HSE run on PbMgSnS3 in P3m1 finished: calculated smallest valence-to-conduction band gap at the same k-point = 0.882 eV
GGA-PBEsol run on HgBeZnTe3 in P3m1 finished: hole eff. mass (directional harmonic avg.) = 0.168 m_0, modulus of rigidity (Hill average) = 22.12 GPa, VRH Young's modulus = 57.67 GPa, elastic constant C11 = 77.22 GPa, elastic constant C12 = 31.45 GPa
GGA-PBEsol run on Na3LiCl2I2 in C2 finished: mean electronic dielectric constant ε∞ = 2.620, long-wavelength index of refraction (isotropic average) = 1.619
GGA-PBEsol run on MgIn3 in Fmmm finished: N(E) within ~0.4 eV of EF = 0.408 states/eV per atom
GGA-PBEsol run on Y2IrSi in Amm2 finished: polycrystalline transverse sound velocity = 2.069 km s⁻¹, θD^el = 250.0 K
HSE run on Lu4Se3S3 in Pmc21 finished: average volume per atom = 22 Å³/atom
r²SCAN run on MgLaZn2Cd in I-4m2, with the lattice vectors of MgLaZn2In finished: N(E) within ~0.2 eV of EF = 0.785 states/eV per atom, direction-averaged Drude plasma frequency = 4.867 eV, in-plane Drude plasma frequency = 5.008 eV, intraband plasma energy for polarisation parallel to the c axis = 4.573 eV, ⟨ρλ⟩ (orientational average) = 11.23 10⁻¹⁶ Ω m², ab-plane ρ × λ = 10.26 10⁻¹⁶ Ω m²
LDA run on B3N2P in I-4m2 finished: B0 = 280 GPa
r²SCAN+D3(BJ) run on Sn2ZrSe6 in R-3, -3.6% (0001) biaxial strain, out-of-plane dimension fixed (remark: without LO-TO splitting) finished: top zone-centre optical mode = 274 cm-1
PET-OMat-S (machine-learned potential) run on Pb2Si3C3 in Pm (remark: without LO-TO splitting) finished: top zone-centre optical mode = 888 cm-1
r²SCAN run on K2NaInBr4 in P2/m finished: average volume per atom = 34 Å³/atom
SevenNet-0 (machine-learned potential) run on MoRu3Co2 in P-6m2 finished: lowest zone-center optical phonon frequency (negative if imaginary) = 36.17 cm-1
r²SCAN run on ScAl2CNO in R-3m finished: lowest zone-center optical phonon frequency (negative if imaginary) = 115.7 cm-1
DD-RSH-CAM run on ScAlN2 in C2/m finished: calculated band gap = 2.3 eV
HSE run on Pb4SSe3 in P4/mmm finished: calculated smallest valence-to-conduction band gap at the same k-point = 0.742 eV
GGA-PBEsol run on Ba2AgCuAs2 in P-6m2 finished: N(E) within ~0.2 eV of EF = 0.083 states/eV per atom
GGA-PBEsol run on MoNi2 in P6/mmm finished: N(E) within ~0.2 eV of EF = 0.886 states/eV per atom, mean Fermi speed = 3.938 10⁵ m/s, modulus of rigidity (Hill average) = 105.3 GPa, VRH Young's modulus = 278.4 GPa, elastic constant C11 = 438.3 GPa, elastic constant C12 = 209.7 GPa
HSE run on Li6YLuAs4 in C2/m, +3% (100) biaxial strain, out-of-plane dimension fixed finished: lowest zone-center optical phonon frequency (negative if imaginary) = 76.16 cm-1
HSE06+D3 run on ZnAsS3 in C2/m finished: cell parameter a = 6.073 Å, cell length b = 10.53 Å, cell length c = 6.915 Å, crystal density = 3.727 g cm⁻³, avg. NN distance rNN = 2.231 Å, cell angle beta (conventional cell) = 107.5 °
GGA-PBEsol run on PtRu3 in Pm-3m, on the lattice of PtCu3 finished: bulk resistivity at room temperature = 5 μΩ·cm
PBEsol+DMFT run on MnGa4 in Im-3m, (001) plane strained biaxially by +1% finished: maximum long-time d-shell magnetic moment in the paramagnetic phase = 0.706 μ_B, highest instantaneous on-site magnetic moment of the d electrons = 2.023 μ_B, ratio of the quasiparticle effective mass to the band mass = 1.746
PBEsol+DMFT run on Heusler MnRu2Sn (remark: not the ground state) finished: maximum long-time d-shell magnetic moment in the paramagnetic phase = 3.452 μ_B, highest instantaneous on-site magnetic moment of the d electrons = 3.646 μ_B
PET-OMat-S (machine-learned potential) run on In6Al2P5As3 in Cm finished: lowest zone-center optical phonon frequency (negative if imaginary) = 45.83 cm-1
HISS run on ZrCuSn in P-6m2 finished: calculated band gap = 0.0 eV
r²SCAN run on Cu2SiS3 in Cmc2_1, (010) plane strained biaxially by +0.75% finished: static dielectric constant ε0 = 10
r²SCAN+D3(BJ) run on 3R-moly disulfide, -1% [1-100] uniaxial strain finished: lowest zone-center optical phonon frequency (negative if imaginary) = 289.7 cm-1
HSE run on CdYAl4 in Immm finished: N(E) within ~0.2 eV of EF = 0.258 states/eV per atom
r²SCAN run on ZrAuGa2 in P4/mmm (remark: doubtful) finished: mean Fermi speed = 6.759 10⁵ m/s
r²SCAN run on CuSc2ZrO in P4/mmm finished: crystal density = 5.314 g cm⁻³, avg. NN distance rNN = 2.338 Å, cell parameter a = 4.297 Å, cell length c = 4.412 Å, ⟨d⟩ from the Cu site to its 12 NNs = 3.066 Å
PET-MAD-S 1.6 (machine-learned potential) run on Rb2LiLuF6 in Fm-3m finished: E_form = -3.6 eV/atom
GGA-PBEsol run on Ag2Se in P-3m1 finished: average volume per atom = 20 Å³/atom [experiment: Ag2Se (P212121): volume 19.80 Å³/atom (diffraction)]
r²SCAN run on WMo in C2/m finished: electron-phonon coupling strength λ = 0.324, electronic mean free path ℓ at 300 K = 15.48 nm